First-principles data

monoclinic MnCoSi2 (P2_1) by the RPA on the volume (on r2SCAN's orbitals) -> equilibrium volume V_0 within the random phase approximation (RPA) 11.29 Å³/atom
tetragonal PtAg8 (I4/mmm) by the RPA on the volume (on r2SCAN's orbitals) -> equilibrium volume V_0 within the random phase approximation (RPA) 16.65 Å³/atom
tetragonal KYC8O8 (P4/mcc) by the RPA on the volume (on r2SCAN's orbitals) -> equilibrium volume V_0 within the random phase approximation (RPA) 12.12 Å³/atom [experimental value: volume = 12.43 Å³/atom (diffraction)]
KNa3WO5 (C2/m) by the RPA on the volume (on PBEsol's orbitals) -> equilibrium volume V_0 within the random phase approximation (RPA) 14.67 Å³/atom [experimental value: volume = 15.13 Å³/atom (diffraction)]
triclinic Sr2P4O12·6H2O (P-1) by the RPA on the volume (on r2SCAN's orbitals) -> equilibrium volume V_0 within the random phase approximation (RPA) 10.51 Å³/atom [experimental value: volume = 10.60 Å³/atom (diffraction)]
monoclinic BaAuO2 (C2/m) by the RPA on the volume (on r2SCAN's orbitals) -> equilibrium volume V_0 within the random phase approximation (RPA) 17.93 Å³/atom
orthorhombic Fe7Ni5 (Cmmm) by the RPA on the volume (on r2SCAN's orbitals) -> equilibrium volume V_0 within the random phase approximation (RPA) 11.76 Å³/atom
monoclinic K2LiVO4 (C2/m) by the RPA on the volume (on r2SCAN's orbitals) -> equilibrium volume V_0 within the random phase approximation (RPA) 15.07 Å³/atom [experimental value: volume = 15.24 Å³/atom (diffraction)]
tetragonal RbCuTe (P4/nmm) by the RPA on the volume (on r2SCAN's orbitals) -> equilibrium volume V_0 within the random phase approximation (RPA) 28.71 Å³/atom
half-Heusler LiMgP (F-43m) by the RPA on the volume (on r2SCAN's orbitals) -> equilibrium volume V_0 within the random phase approximation (RPA) 17.69 Å³/atom
tetragonal Li2MgZrO4 (I-4m2) by the RPA on the volume (on r2SCAN's orbitals) -> equilibrium volume V_0 within the random phase approximation (RPA) 9.90 Å³/atom
monoclinic CaAl4Si2O10(OH)2 (Cc) by the RPA on the volume (on r2SCAN's orbitals) -> equilibrium volume V_0 within the random phase approximation (RPA) 10.28 Å³/atom
rock-salt MgSe by the RPA on the volume (on r2SCAN's orbitals) -> equilibrium volume V_0 within the random phase approximation (RPA) 20.27 Å³/atom
high-temperature clinoenstatite (MgSiO3) (C2/c) by the RPA on the volume (on r2SCAN's orbitals) -> equilibrium volume V_0 within the random phase approximation (RPA) 10.79 Å³/atom [experimental value: MgSiO3 (Pbca): volume = 10.40 Å³/atom (diffraction)]
orthorhombic Ag2SnTeS2 (Cmc2_1) by the RPA on the volume (on r2SCAN's orbitals) -> equilibrium volume V_0 within the random phase approximation (RPA) 27.05 Å³/atom
orthorhombic La2Rh5B4 (Fmmm) by the RPA on the volume (on r2SCAN's orbitals) -> equilibrium volume V_0 within the random phase approximation (RPA) 14.17 Å³/atom [experimental value: volume = 14.17 Å³/atom (diffraction)]